Computed values

When LaPt<sub>3</sub>B (Pm-3m) is calculated with BLYP, the average volume per atom is 18 Å3/atom.
When In<sub>3</sub>Al<sub>3</sub>NP<sub>5</sub> (P3m1) (under uniaxial strain of +1% in the [1-100] direction) is calculated with HSE06, the average volume per atom is 21 Å3/atom.
We ran SevenNet-0 (machine-learned potential) on ZrTa2W3 (P4/mmm) and found that its average volume per atom is 18 Å3/atom.
We ran HSE06 on Sn3Si7 (I-4m2) (-1.5% uniaxial strain along [110]) and found that its average volume per atom is 24 Å3/atom.
We ran vdW-DF2 on SnPtS<sub>3</sub>Te (Pm) and found that its average volume per atom is 26 Å3/atom.
We ran PBEsol on In<sub>3</sub>As<sub>2</sub> (R-3m) and found that its average volume per atom is 24 Å3/atom.
We ran HSE06+D3(BJ) on Ca<sub>2</sub>GaAl (R3m) and found that its average volume per atom is 29 Å3/atom.
When Sr<sub>2</sub>LaFeRu<sub>2</sub>O<sub>9</sub> (P-3m1) is calculated with HSE06, the average volume per atom is 12 Å3/atom.
We ran r2SCAN on Ru<sub>4</sub>Hf<sub>3</sub>Si (Im-3m) and found that its average volume per atom is 16 Å3/atom.
When PtGeS (P2<sub>1</sub>3) is calculated with PET-MAD-S 1.6 (machine-learned potential), the average volume per atom is 17 Å3/atom.
We ran r2SCAN on MgFeNi2C (P4/mmm) (-1% uniaxial strain along [100]) (remark: doubtful) and found that its average volume per atom is 11 Å3/atom.
We ran AM05 on HgSnBiAs (I2<sub>1</sub>2<sub>1</sub>2<sub>1</sub>) and found that its average volume per atom is 33 Å3/atom.
We ran rVV10 on Nb<sub>4</sub>Se<sub>3</sub>S<sub>5</sub> (Cm) and found that its average volume per atom is 21 Å3/atom.
When In<sub>4</sub>PBiSb<sub>2</sub> (Amm2) is calculated with TM, the average volume per atom is 33 Å3/atom.
We ran r2SCAN+D3(BJ) on WRu<sub>3</sub>Si<sub>4</sub> (R3) and found that its average volume per atom is 13 Å3/atom.
We ran PET-OMAD-S (machine-learned potential) on Zn2HgAsI3 (Pm) (+2.4% biaxial strain in the (010) plane) and found that its average volume per atom is 35 Å3/atom.
We ran SG4 on HfCu<sub>2</sub> (P6/mmm) and found that its average volume per atom is 15 Å3/atom.
When InGa<sub>5</sub>P<sub>6</sub> (P31m) is calculated with SCAN+rVV10, the average volume per atom is 21 Å3/atom.
When α-NaFeO2-type SrHfN<sub>2</sub> (R-3m) (under biaxial strain of -1% in the (0001) plane) is calculated with PBEsol, the average volume per atom is 14 Å3/atom.
When Ti<sub>6</sub>PtAu (Pm-3) is calculated with rSCAN, the average volume per atom is 16 Å3/atom.
We ran PET-OMAD-S+D3(BJ) (machine-learned potential) on BaAu<sub>2</sub>O<sub>4</sub> (I4<sub>1</sub>/a) (under uniaxial strain of -1.2% in the [001] direction) and found that its average volume per atom is 15 Å3/atom. Experiment gives unstrained BaAu2O4 (I41/a) a volume of 15.14 Å³/atom (diffraction).
We ran HSEsol on TaMnIrRh (Pmmm) (remark: doubtful: it relaxed to a cell whose proportions differ from the given one's by over 8%) and found that its average volume per atom is 15 Å3/atom.
When AuSbSe<sub>2</sub> (R-3m) is calculated with GAM, the average volume per atom is 26 Å3/atom.
We ran r2SCAN on LaYBiTe (Cm) and found that its average volume per atom is 33 Å3/atom.